Calculated properties

Within derived from HSE06, and from the study of doping limits (r²SCAN, against HSE06's band edges), AgZn6AlTe2S6 [Cm] is found to have a Fermi energy range ΔEF between the two doping limits of 0.43 eV.
Na5InO4 [Pmmn, No. 59] was studied in r²SCANh, where its average volume per atom equals 15 Å³/atom.
Within RPBE, a La2Si3(010) slab [Cmcm, No. 63] is found to have an adsorption energy of intact N2 (RPBE) of -0.39 eV.
Within r²SCAN+rVV10, tetragonal BaO2 [I4/mmm, No. 139] is found to have a ΔEf of -2.2 eV per atom. Experiment gives it a formation enthalpy of -634.3 kJ/mol (single crystal, 298 K).
NaAgBeSiS4 [I-4, No. 82] was studied in DFT-r2SCAN, where its bulk modulus equals 60 GPa.
Within rev-vdW-DF2, Cu3As [P63/mmc, No. 194] is found to have a magnetic moment per atom of 0.0 Bohr magnetons per atom.
Within DFT-r2SCAN, cubic pyrochlore Ca2Ta2O7 is found to have a mass density of 6.48 g cm⁻³, an energy above the convex hull of competing phases of 15 meV atom⁻¹ and a cohesive energy Ec of 6.95 eV per atom.
Within DFT-r2SCAN, ThCr2Si2-type PrCo2P2 (remark: 4f moments left out) is found to have a maximum local magnetic moment of 0.84 μ_B, a μ_0M_s of 0.26 T, a magnitude of the spin polarization at the Fermi level of 10 % and an energy gain of the FM state over the most stable alternative spin configuration of 6 meV per magnetic atom. In experiments on PrCo2P2 (I4/mmm), the ordered moment is 2.75 μB (for Pr, 1.5 K, powder neutron diffraction).